{"formula": "InGaSeTe", "sg": "P3m1", "case": "neutral In antisite on the Ga site (In_Ga) (site 3 of 3), 36-atom supercell", "xc": "r²SCAN+D3(BJ)", "mean outward NN displacement Δr around the defect [Å]": 0.157, "maximum host-atom displacement Δr_max [Å]": 0.166}
{"formula": "Sr2CeO4", "sg": "Pbam", "case": "(100) surface, 6.1 Å film", "xc": "DFT-HSE06", "CBM depth below vacuum [eV]": 2.53}
{"formula": "zirconium tungsten titanium carbide (Zr2WTi2C5)", "sg": "R3m", "case": "neutral missing C atom (v_C) (next to 3 Ti and 3 Zr), 40-atom supercell", "xc": "r²SCAN+SOC", "DOS within ~0.4 eV of E_F [states/eV per atom]": 0.289}
{"formula": "LaPtAl", "sg": "Pnma", "case": "(001) surface, 11.7 Å film", "xc": "DFT-HSE06", "calculated electronic band gap [eV]": 0.00}
{"formula": "intermetallic SrAuBi (110)", "sg": "F-43m", "case": "t_film = 7.5 Å", "xc": "DFT-HSE06", "remark": "doubtful: it includes the strain energy of another functional's geometry", "γ_surf [J/m^2]": 0.50}
{"formula": "Cu3AsSSe3", "sg": "Cm", "case": "Ge substituting for As, 1 in 4", "xc": "DFT-PBEsol", "DOS within ~0.4 eV of E_F [states/eV per atom]": 0.383}
{"formula": "Ca2Ga2O5", "sg": "Ima2", "case": "C substituting for O (4-fold site), 1 in 20", "xc": "DFT-HSE06", "a [Å]": 14.61, "length of lattice vector b [Å]": 5.580, "unit-cell parameter c [Å]": 5.416, "⟨d⟩ from the doped site to its 2 NNs [Å]": 1.967, "per-atom volume change ΔV/V_0 [%]": 1.312}
{"formula": "Cd2CuP2O8", "sg": "P-1", "experiment": "a = 4.798, b = 5.58, c = 6.722 Å (single crystal, 295 K, single-crystal diffraction, on the paper's own axes)", "xc": "DFT-HSE06", "a [Å]": 4.840, "length of lattice vector b [Å]": 5.632, "unit-cell parameter c [Å]": 6.797, "density [g/cm³]": 4.758, "mean NN distance [Å]": 1.675, "shortest interatomic distance [Å]": 1.522}
{"formula": "intermetallic TiMo2 (11-20)", "sg": "P-3m1", "case": "t_film = 8.8 Å", "xc": "DFT-HSE06", "DOS within ~0.2 eV of E_F [states/eV per atom]": 0.880}
{"formula": "YAuBi2", "sg": "P4/mmm", "case": "neutral Bi vacancy, 32-atom cell, from the pure elements", "xc": "DFT-r2SCAN", "defect formation energy [eV]": -0.11}
{"formula": "Cs2PoI6 (111)", "sg": "Fm-3m", "case": "t_film = 6.8 Å", "xc": "TM", "CBM depth below vacuum [eV]": 3.80}
{"formula": "lithium uranium nitride (LiUN2)", "sg": "I41/amd", "case": "(001) surface plane, t_film = 13.8 Å", "xc": "DFT-PBEsol", "DOS within ~0.2 eV of E_F [states/eV per atom]": 0.950, "degree of spin polarisation around E_F [%]": 96.84, "maximum spin magnetic moment on a single atom [μ_B]": 0.942}
{"formula": "Hf3Ta4C7", "sg": "Cm", "case": "B substituting for C (site 6 of 7), 1 in 21", "xc": "DFT-r2SCAN", "substitution energy E_sub [eV]": 0.62}
{"formula": "cadmium tin chloride (CdSnCl6)", "sg": "R-3", "case": "(11-20) surface plane, t_film = 9.4 Å", "xc": "DFT-r2SCAN", "CBM depth below vacuum [eV]": 6.20}
{"formula": "TlOCl", "sg": "Pmmn", "case": "ultrathin sheet, thickness of 3 layers", "xc": "HSEsol", "calculated electronic band gap [eV]": 2.01}
{"formula": "D022 HfGa3", "sg": "I4/mmm", "case": "In substituting for Ga (site 2 of 2), 1 in 27", "xc": "DFT-PBEsol", "DOS within ~0.4 eV of E_F [states/eV per atom]": 0.276}